Computed values

With DFT (r2SCAN), we obtain for V5Ru3 [P4/mmm] a bulk modulus of 257 GPa.
Calculations on Hf4Fe3Pt [P4/mmm] with DFT (r2SCAN) yield a density of states within about 0.2 eV of the Fermi level of 0.419 states/eV per atom.
Calculations on Fe3Cu3C2 [R32] with DFT (PBEsol) yield a volume of 10.0 Å³ per atom.
With DFT (r2SCAN), we obtain for BaCa2MgSi2O8 [P-3m1] an electron effective mass of 0.44 electron masses.
With DFT (PBEsol), we obtain for Zr6FeCu5 [Immm] a formation energy of -0.15 eV per atom.
With DFT (PBEsol), we obtain for HgAl4As4Se [R3m] an electron effective mass of 0.09 electron masses.
Calculations on TlHF2 [R-3m] with N12 (remark: without LO-TO splitting) yield a highest zone-center phonon of 1233 cm⁻¹.
With DFT (LDA), we obtain for CeNiAlGa3 [Cmcm] a theoretical band gap of 0.00 eV.
Calculations on ordered Zr0.5Ti0.5PdCuAl [P-4m2] ([001] axis strained by +2.25%, remaining dimensions unchanged) with DFT (r2SCAN) yield a density of states within about 0.2 eV of the Fermi level of 0.442 states/eV per atom, an energy relative to the unstrained cell of 4.355 meV/atom and a uniaxial stress, positive in tension of 4.041 GPa.
With DFT (PBEsol), we obtain for MgMn3SeTe3 [Amm2] (cell parameters taken from MgZn3SeTe3) a magnetic moment of 1.85 μB per atom.
With optB88-vdW, we obtain for COTe [R3m] (+2% uniaxial strain along [11-20], other dimensions held) (remark: doubtful: the differences between the cells may be largely numerical noise or rounding) a lowest optical phonon at the zone centre (negative if imaginary) of 67.98 cm⁻¹.
With DFT (r2SCAN), we obtain for ordered CdS0.25Se0.5Te0.25 [P-4m2] (ε_[001] = -1%, uniaxial) a theoretical band gap of 0.96 eV.
Calculations on CdBH5 [C2/c] with hybrid DFT (HSE06) yield a theoretical band gap of 3.57 eV.
With EAM (force field), we obtain for Fe5Ni6Al [Immm] (ε_[001] = +1.5%, uniaxial) a volume of 11.7 Å³ per atom.
Calculations on ordered Sr0.25Ca0.75Cu [P3m1] (ε_[1-100] = -1%, uniaxial) with BEEF-vdW yield a density of states within about 0.2 eV of the Fermi level of 0.561 states/eV per atom.
Calculations on SiGe11 [C222] with DFT (PBEsol) (remark: doubtful: the gap is so narrow that the bands may be inverted) yield a hole mass (harmonic mean over directions) of 0.035 m_e.
Calculations on CuGeSiP3 [Cm] (-0.75% biaxial strain in the (100) plane) with hybrid DFT (HSE06) yield a theoretical band gap of 0.00 eV.
With SevenNet-l3i5 (machine-learned potential), we obtain for full-Heusler FeCo2Ge (-3% isotropic strain within the (110) plane) a volume of 11.5 Å³ per atom.
With DFT (r2SCAN), we obtain for Al2TaN3O [Immm] a density of states within about 0.2 eV of the Fermi level of 0.172 states/eV per atom.
Calculations on AlGa4NP4 [R3m] with PET-OMAD-S (machine-learned potential) (remark: without LO-TO splitting) yield a highest zone-center phonon of 577 cm⁻¹.
With DFT (PBEsol), we obtain for ordered Hg0.8Cd0.2Se0.4Te0.6 [R3m] a volume of 32.2 Å³ per atom.
Calculations on Zr2CrHf2Mn [Cmcm] with DFT (PBEsol) yield a density of states within about 0.4 eV of the Fermi level of 1.138 states/eV per atom.
Calculations on MgZnSnAl2 [I4mm] with PET-OMAD-S (machine-learned potential) yield a volume of 20.3 Å³ per atom.
In experiments on NbIrSi (Pnma), the volume is 14.76 Å³/atom (diffraction). Calculations on NbIrSi [Imma] with DFT (r2SCAN) yield a volume of 14.6 Å³ per atom.
With hybrid DFT (HSE06), we obtain for LaBiO4 [C2/c] a shortest distance from Bi to its first shell of neighbours of 2.018 Å and a longest distance from Bi to its first shell of neighbours of 2.341 Å.
Calculations on NaAu5Zn [I-4m2] with DFT (r2SCAN) yield a formation energy of -0.25 eV per atom.
With r2SCAN+D3(BJ), we obtain for ordered Mg0.5Zn1.5SnO3 [P4mm] a formation energy of -1.49 eV per atom.
In the lab, Zn3N2 (cubic anti-bixbyite, Ia-3) shows an optical gap of 1.32 eV (film, optical transmittance and reflectance). With hybrid DFT (HSE06), we obtain for zinc nitride [Fmmm] (ε_[001] = -3.6%, uniaxial) (remark: doubtful) a theoretical band gap of 0.37 eV.
Calculations on Sc2Mn2Ga2C [C2/m] (at 5 GPa) with DFT (PBEsol) yield a density of states within about 0.2 eV of the Fermi level of 0.571 states/eV per atom.
Calculations on VPt2S6 [P-3m1] with TM (remark: doubtful: it includes the strain energy of another functional's geometry) yield a formation energy of -0.55 eV per atom.
With MS-B86bl, we obtain for Pt5Ni3 [Cmmm] (ferromagnetic order) (remark: doubtful: it includes the strain energy of another functional's geometry) a formation energy of -0.10 eV per atom.
Calculations on TaFeTe2 [P3m1] (magnetic moments in a 120° spiral) with rVV10 yield a density of states within about 0.4 eV of the Fermi level of 0.664 states/eV per atom, a largest spin moment on one atom of 0.859 μB and an energy relative to the parallel start of -3.684 meV per Fe atom.